Simulation summary

LuBi2O4Cl (P4/mmm) | r²SCAN | density ρ: 8.76 g/cm^3 | energy relative to competing phases: -56 meV per atom | cohesive energy: 4.90 eV atom⁻¹
CsVF6 (R-3m) | r2SCAN+rVV10 | cell volume per atom: 16.9 Å^3/atom
NaPt4In4 (R-3m) | r²SCAN | net magnetization: 0.00 μB per atom
chalcopyrite CuGaTe2 | HSE | theoretical Eg: 1.38 eV; vs lab value: band gap = 1.24 eV (at about 300 K)
LiNbF6 (R-3) | r2SCAN+rVV10 (remark: without LO-TO splitting) | highest phonon wavenumber at q = 0 (without LO–TO splitting): 685 1/cm
KNa2B3O6 (C2) | r²SCAN (remark: without LO-TO splitting) | highest phonon wavenumber at q = 0 (without LO–TO splitting): 1576 1/cm
rhombohedral NaN3 | r²SCAN | high-frequency relative permittivity: 2.29; vs lab value: electronic permittivity = 2.2
MoAsP (Cmc21) | PBEsol, Reuss's bound at 300 K | BR (300 K, PBEsol): 170 GPa
SbTeI (P3m1) | rev-vdW-DF2 | density ρ: 5.75 g/cm^3; vs lab value: SbTeI (orthorhombic): density = 5.96 g/cm³ (X-ray density)
Ba2LuNbO6 (Fm-3m) | a calculation of effective masses (r2SCAN on HSE06's structure, without spin-orbit coupling) | effective hole mass mh* along the direction of smallest mass: 1.91 m0 | highest hole effective mass in any crystal direction: 1.91 m0 | energy separation between the highest and second-highest valence bands at the VBM k-point: 0.03 eV | minimum energy separation to the next conduction band for states near the CBM: 0.00 eV | minimum splitting between the top two valence bands near the VBM: 0.00 eV | direction-averaged effective mass of electrons or holes, whichever is heavier (r2SCAN): 1.91 m0
Ba2GeTe4 (P21/m) | HSE | theoretical smallest valence-to-conduction band separation at the same k-point: 1.26 eV
cubic TlI | HSE | theoretical Eg: 2.21 eV; vs lab value: TlI (Cmcm): band gap = 2.87 eV (single crystal, 2 K, polarised reflectance)